{"formula": "rhombohedral Ta3V3Si2", "sg": "R32", "xc": "r²SCAN", "mean atomic volume [Å³ per atom]": 15}
{"formula": "monoclinic Cs8AgAu3Bi4", "sg": "C2/m", "xc": "PET-OMAD-S (machine-learned potential)", "mean atomic volume [Å³ per atom]": 42}
{"formula": "Co2Pd2Ni", "sg": "I4mm", "xc": "EAM (force field)", "mean atomic volume [Å³ per atom]": 13}
{"formula": "hexagonal TiZn3", "sg": "P63/mmc", "xc": "r²SCAN", "mean atomic volume [Å³ per atom]": 14, "measured": "TiZn3 (Pm-3m): volume = 15.20 Å³/atom (diffraction)"}